[HSE06+D3] triclinic niobium trisulfide, -1.6% biaxial strain in the (001) plane: computed VBM–CBM gap = 1.11 eV [experiment: unstrained NbS3 (P-1): band gap = 1.0 eV (photoconduction edge)]
[GW (G₀W₀@HSE06)] TiS2 [P63mc]: computed VBM–CBM gap = 0.98 eV [experiment: TiS2 (CdI2 type, P-3m1): band gap = 0.3 eV (single crystal)]